Calculated properties

LaYAl2O6 [I-42m], -3% biaxial strain in the (001) plane
functional: PBE
computed band gap: 3.33 eV

Pd4Ni2Ge3 [Amm2, orthorhombic]
functional: LDA
volume: 13.5 Å³ per atom

Ca4NSbBr2 [I-4m2, tetragonal], 2 GPa
functional: PBE0@PBE
computed band gap: 2.91 eV

lanthanum copper oxyselenide [P4/nmm, tetragonal]
functional: PET-MAD-S 1.6 (machine-learned potential)
volume: 18.1 Å³ per atom
experimental value: volume = 18.19 Å³/atom (diffraction)